Calculated properties

SOGGA gives BaNb₂O₆ in C2/m, No. 12 an orientationally averaged effective hole mass (harmonic average) of 1.296 m₀. r2SCAN meta-GGA gives TaPt in Pmma, No. 51 (-2% uniaxial strain along [001]) a unit cell dimension a of 4.678 angstrom, a cell parameter along the b axis of 2.801 angstrom, a lattice parameter c of 4.900 angstrom, a calculated density of 19.45 g/cm3, a mean nearest-neighbour distance of 2.801 angstrom and a smallest first-neighbour distance of tantalum of 2.801 angstrom. SCAN+rVV10 gives MoAu₅ in Cmmm, No. 65 (remark: not the ground state) a magnetic moment per atom of 0.47 μ_B/atom. DFT (PBEsol) predicts that Sc₂InAl₂N₅ in R3̄m, No. 166 has an ε_s of 33.2. MS-B86bl predicts that bcc Ta (-1.5% biaxial strain in the (111) plane) has a D(E) averaged from about 0.2 eV below to about 0.2 eV above E_F of 1.327 states/eV per atom, an average v_F of 6.085 10⁵ m/s, a direction-averaged Drude plasma frequency of 9.255 eV, a Drude plasma frequency for light polarized in the basal plane of 9.245 eV, a c-axis Drude plasma frequency of 9.275 eV and a product of resistivity and electron mean free path, averaged over directions of 4.073 10⁻¹⁶ Ω m². Experiment gives unstrained Ta (Im-3m) a plasma energy of 7.2 eV (295 K, Drude fit) and a plasma energy of 6.2 eV. DFT-LDA gives NaNbS2 in P63/mmc a V/N of 16.9 A^3/atom. In the lab, NaNbS2 (P63/mmc) shows a volume of 17.81 Å³/atom (diffraction). DFT-LDA gives Ti₂CoAl₃ in R3̄m, No. 166 (on the lattice of Ti2AgAl3) a D(E) averaged from about 0.2 eV below to about 0.2 eV above E_F of 1.199 states/eV per atom. RPA@r2SCAN predicts that Ca₂CuO₄ in I4/mmm, No. 139 has a ΔE_f of -1.97 eV per atom. OFR2 predicts that La₆Te₄SO in C2/m, No. 12 (at 8 GPa) (remark: doubtful: the cell isn't fully relaxed) has a D(E) averaged from about 0.4 eV below to about 0.4 eV above E_F of 0.516 states/eV per atom. MS2 predicts that CaNiAuSi2 in I-4m2 (remark: doubtful: it includes the strain energy of another functional's geometry) has a ΔE_f of -0.40 eV per atom. DFT-LDA predicts that In₂N in P6₃mc, No. 186 has a V/N of 16.4 A^3/atom. r2SCAN+rVV10 gives NaSr₂AsO in P4/mmm, No. 123 an electron effective mass m* of 0.23 m₀. r2SCAN+D3(BJ) predicts that YLu2F3Br6 in C2/m (-1% uniaxial strain along [001]) has a unit cell dimension a of 5.885 angstrom, a cell parameter along the b axis of 12.99 angstrom, a lattice parameter c of 9.010 angstrom, a calculated density of 4.879 g/cm3, a mean nearest-neighbour distance of 2.434 angstrom and a smallest first-neighbour distance of fluorine of 2.116 angstrom. r2SCAN meta-GGA predicts that Ti₃NbB₄ in Cm, No. 8 has a ΔE_f of -0.89 eV per atom. DFT (PBEsol) gives Ga₅P₃Sb₂ in R3m, No. 160 (+3% biaxial strain in the (11-20) plane) an E(ε) − E(0) of 17.63 meV/atom and a half-trace of the in-plane stress tensor (compression negative) of 3.771 GPa. r2SCAN meta-GGA gives Ta2CrRu in Fm-3m a bulk modulus B of 260 GPa.